We ran r2SCAN on RuNiAl$_{2}$ (space group #123) (-1% uniaxial strain along [100]) and found that its near-Fermi-level density of states (DOS, window half-width ≈ 0.2 eV) is 0.332 states/eV per atom and its mean Fermi speed is 5.549 10⁵ m/s. We ran PET-OMAD-S (machine-learned potential) on ZnAuGe2 (space group Pmn21) (remark: doubtful: it relaxed to a cell whose proportions differ from the given one's by over 8%) and found that its volume is 17.8 Å³ per atom. We ran PET-OMat-S (machine-learned potential) on Fe$_{3}$Co$_{2}$Ni (space group #65) and found that its wavenumber of the lowest-lying optical phonon at the Brillouin zone centre (negative if imaginary) is 106.9 1/cm. When CaZn$_{3}$O$_{4}$ (space group #38) is calculated with MACE-MPA-0 (machine-learned potential), the volume is 13.7 Å³ per atom. We ran PBEsol on HgZn$_{3}$S$_{2}$Te$_{2}$ (space group #156) (-3% biaxial strain in the (0001) plane) and found that its ε$_{⊥}$ (normal to the (0001) plane) is 2.030 %. When TaV$_{2}$NbSi$_{4}$ (space group #47) (at 12 GPa) is calculated with WC, the theoretical bandgap energy is 0.00 eV. We ran PBE on AuInSn (space group #156) and found that its E$_{f}$ is -0.12 eV/atom. We ran revPBE on a two-dimensional crystal of ScSbSe$_{2}$Te and found that its theoretical bandgap energy is 0.66 eV. When CoCuSn$_{2}$ (space group #187) (-1% uniaxial strain along [11-20]) is calculated with PET-MAD-S 1.6 (machine-learned potential), the volume is 17.6 Å³ per atom. We ran LDA on Sn$_{2}$Ge$_{3}$Si$_{3}$ (space group #156) and found that its E$_{f}$ is 0.10 eV/atom. When NiAgAl$_{2}$ (space group #160) (-3% biaxial strain in the (0001) plane) is calculated with PBE (remark: doubtful), the E(ε) − E(0) is 18.78 meV atom⁻¹. We ran MEAM (force field) on Pd$_{3}$Ni$_{5}$ (space group #6) (-1.2% biaxial strain in the (001) plane) and found that its volume is 12.5 Å³ per atom. We ran r2SCAN on potarite (PdHg) and found that its second-order elastic constant C$_{13}$ is 120.2 GPa, its second-order elastic constant C$_{33}$ is 152.0 GPa, its second-order elastic constant C$_{44}$ is 50.53 GPa, its Poisson's ratio (Hill) is 0.384, its polycrystalline P-wave velocity is 3.469 km/s and its S-wave velocity of the polycrystalline material is 1.508 km/s. When GeBi2Sb2Te7 (space group P-3m1) (-1.2% biaxial strain in the (0001) plane) is calculated with rev-vdW-DF2, the lattice parameter a is 4.294 Å, the unit-cell edge length c is 24.08 Å, the D$_{calc}$ is 7.027 g/cc, the mean nearest-neighbour (NN) spacing is 3.047 Å, the shortest Bi–neighbor distance in the first coordination shell is 3.064 Å and the maximum first-shell Bi–neighbour separation r$_{max}$ is 3.246 Å. When LaPd$_{3}$ (space group #221) (on the lattice of ScPd3) is calculated with PBE, the near-Fermi-level density of states (DOS, window half-width ≈ 0.2 eV) is 0.205 states/eV per atom, the mean Fermi speed is 8.262 10⁵ m/s, the free-carrier plasma energy averaged over all directions is 4.877 eV and the ρ × λ (directional average) is 17.74 10⁻¹⁶ Ω m². We ran LDA on CuVSSe (space group #25) (+0.5% biaxial strain in the (001) plane) and found that its near-Fermi-level density of states (DOS, window half-width ≈ 0.2 eV) is 0.441 states/eV per atom, its mean Fermi speed is 2.544 10⁵ m/s, its spin polarization ratio near the Fermi energy is 99.03 %, its maximum local spin moment is 2.205 Bohr magnetons, its E(ε) − E(0) is 0.214 meV atom⁻¹ and its average of the two in-plane principal stresses (tension taken as positive) is 0.368 GPa. We ran PBEsol on Ga$_{2}$Ni$_{2}$Sn (space group #127) (on the lattice of Hf2Ni2Sn) and found that its theoretical bandgap energy is 0.00 eV. When GePS$_{3}$ (space group #7) is calculated with r²SCAN+rVV10, the D$_{calc}$ is 2.909 g/cc, the mean nearest-neighbour (NN) spacing is 2.109 Å, the lattice parameter a is 6.398 Å, the unit cell dimension b is 7.442 Å, the unit-cell edge length c is 11.46 Å and the angle β between the conventional lattice vectors a and c is 123.3 deg. When Cd3HgSTe3 (space group Pm) (-0.5% biaxial strain in the (100) plane) is calculated with PBEsol, the volume is 31.4 Å³ per atom. We ran LDA on Ni$_{5}$Cu$_{3}$In$_{4}$ (space group #156) and found that its near-Fermi-level density of states (DOS, window half-width ≈ 0.4 eV) is 0.546 states/eV per atom. We ran EAM (force field) on Fe$_{2}$PtPd (space group #123) and found that its second-order elastic constant C$_{44}$ is 88.92 GPa, its Poisson's ratio (Hill) is 0.360, its polycrystalline P-wave velocity is 4.516 km/s, its S-wave velocity of the polycrystalline material is 2.110 km/s and its Debye characteristic temperature from elastic data is 300.3 K. We ran rev-vdW-DF2 on Ge$_{8}$SSe$_{7}$ (space group #6) (-2.4% biaxial strain in the (001) plane) and found that its maximum first-shell S–neighbour separation r$_{max}$ is 2.466 Å and its ε$_{⊥}$ (normal to the (001) plane) is 0.731 %. We ran PBEsol on rock salt ZrN (space group #225) and found that its near-Fermi-level density of states (DOS, window half-width ≈ 0.2 eV) is 0.336 states/eV per atom and its mean Fermi speed is 10.14 10⁵ m/s. When P (space group #64) (+1% biaxial strain in the (010) plane) is calculated with TPSS, the near-Fermi-level density of states (DOS, window half-width ≈ 0.2 eV) is 0.035 states/eV per atom. In experiments on CdCl2 (R-3m), the volume is 24.94 Å³/atom (diffraction). We ran SCAN on CdCl$_{2}$ (space group #58) and found that its volume is 24.6 Å³ per atom. When LaH$_{2}$ (space group #225) (on the lattice of LuH2) is calculated with rev-vdW-DF2, the wavenumber of the lowest-lying optical phonon at the Brillouin zone centre (negative if imaginary) is 1230 1/cm. We ran PET-OMat-S (machine-learned potential) on ScTaC$_{2}$ (space group #194) and found that its second-order elastic constant C$_{44}$ is 113.1 GPa. In experiments on Sc2O3 (Ia-3), the volume is 11.96 Å³/atom (diffraction). When Sc$_{2}$O$_{3}$ (space group #115) is calculated with rigid-ion Morse (force field), the volume is 13.8 Å³ per atom. We ran PET-OMat-S (machine-learned potential) on TlInClBr (space group #99) (+2% uniaxial strain along [001]) and found that its E(ε) − E(0) is 0.531 meV atom⁻¹ and its uniaxial tensile stress (negative in compression) is 0.267 GPa. We ran PBEsol on La$_{6}$ZnSiC$_{2}$ (space group #123) and found that its E$_{f}$ is -0.15 eV/atom. We ran PBEsol on BaCaTi2O6 (space group P4/mmm) (+2% uniaxial strain along [001]) and found that its theoretical bandgap energy is 1.76 eV. When GeSe (Pnma) is measured, the volume is 22.57 Å³/atom (diffraction). When rock salt GeSe is calculated with PBE, the volume is 22.6 Å³ per atom.